First-principles data

- monoclinic Zr$_{2}$O$_{2}$TeS (No. 4): PBE computed band gap 1.61 eV
- tetragonal In$_{2}$GaP$_{3}$ (100) (No. 119), t$_{film}$ = 10.1 Å: HSE06@PBE computed band gap 1.59 eV
- CuPt-ordered GaP$_{0.5}$As$_{0.5}$ (11$\bar{2}$0) (No. 160), t$_{film}$ = 7.8 Å: PBE0@PBE computed band gap 2.39 eV; vs measured: bulk GaP0.5As0.5 (alloy, F-43m): band gap 2.0 eV (300 K)
- monoclinic Sn$_{2}$GeSeTe$_{2}$ (No. 11): HSE06@PBE (remark: doubtful: the step to a band edge, which was taken from another method's bands, may not hold here) computed band gap 0.38 eV
- monoclinic ordered W$_{0.5}$Mo$_{0.5}$S$_{0.25}$Te$_{1.75}$ (No. 6), two-dimensional (2D) nanosheet, 2 layers thick: PBE+D3(BJ) computed band gap 0.00 eV
- SbBr3 (R-3), sheet, 1 layer: PBE+D3(BJ) computed band gap 2.51 eV
- Pt2Mo-type MoNi$_{2}$ (110), t$_{film}$ = 10.5 Å: PBE computed band gap 0.00 eV
- orthorhombic PdNiGeSi (010) (No. 31), t$_{film}$ = 11.4 Å: PBE computed band gap 0.00 eV